Experimentally, Ni0.5Pt0.5 (alloy, Fm-3m) has a saturation moment per atom of 0.22 μB (average moment per atom). When PtNi (space group R-3m) is calculated with PBEsol+SOC, the total magnetic moment per atom is 0.49 Bohr magnetons per atom.
When Fe2CoZn (space group P4mm) is calculated with PBEsol+SOC, the total magnetic moment per atom is 1.59 Bohr magnetons per atom.